Calculated properties

CaNiCuAl (R3m) by r2SCAN → ρ × λ (worst axis) 26.0 ×10⁻¹⁶ Ω m²
KLiTl2Cl8 (I-4) by r2SCAN+rVV10 → mean atomic volume 26.8 Å³ per atom
Au5Zn5Al2 (R-3m) by r2SCAN → plasma frequency ωp 6.93 eV, vF,rms 11.7 ×10⁵ m/s, electrical resistivity times electron MFP 12.5 ×10⁻¹⁶ Ω m², ħω_p,min 5.43 eV, ωp,max 7.57 eV, resistivity–mean free path product along the best axis 10.7 ×10⁻¹⁶ Ω m²
CaNiCuGa2 (I-4m2) by r2SCAN → interband part of Im ε(ω) at a photon energy of 0.5 eV 58, interband part of Im ε(ω) at a photon energy of 0.75 eV 41, interband part of Im ε(ω) at a photon energy of 1 eV 20, interband part of Im ε(ω) at a photon energy of 1.25 eV 15, interband part of Im ε(ω) at a photon energy of 1.5 eV 11, interband part of Im ε(ω) at a photon energy of 2 eV 12
NiIr2Pt (Pmm2) by r2SCAN → lightness (L*) 89, a* coordinate in CIELAB color space 1, yellowness (b*) 1, chroma in the CIE L*a*b* colour space 2
K2H7P3O9 (P-1) by r2SCAN → mean atomic volume 12.5 Å³ per atom [experimental value: volume = 12.63 Å³/atom (diffraction)]
Dy6IrO12 (R-3) by r2SCAN → Ir-site m_spin magnitude (incl. SOC, excl. 4f moments) 1.15 μB
Ba8Al10O5(BO3)12 (P-1) by r2SCAN → ΔEf -3.08 eV per atom